Simulation summary

compound, symmetry, system, functional, remark, volume [A^3/atom], measured
Ba5Bi4, "Cmce, orthorhombic", -, r2SCAN, -, 44, -
In2S4Te, "C2/m, monoclinic", -, BEEF-vdW, -, 30, -
Ag4SSe3Te4Y4, "Pm, monoclinic", -, HSE06, -, 27, -
Cl6NiZn, "R-3, rhombohedral", -, r2SCAN, -, 20, -
S2Sc2Se, "R-3m, rhombohedral", -, optB88-vdW, -, 22, -
KSe3SrY, "Cmcm, orthorhombic", -, r2SCAN, doubtful: the cell may not be fully relaxed, 55, -
NOCl, Pnma, -, LDA, -, 16, -
Ba4SbTe2I, I4/mmm, -, PET-MAD-S 1.6 (machine-learned potential), -, 44, -
LiMg8Pd2Pt4Zn, "P2/m, monoclinic", -, HSE06, -, 16, -
Zn4Si3GeO12, P-1, at 10 GPa, rigid-ion Morse (force field), -, 8, -
In2Pt, "I4/mcm, tetragonal", -, r2SCAN, -, 20, In2Pt (Fm-3m): volume 21.48 Å³/atom (diffraction)
MoS2, P-6m2, -, HSE06+D3, -, 18, MoS2 (R3m): volume 17.73 Å³/atom (diffraction)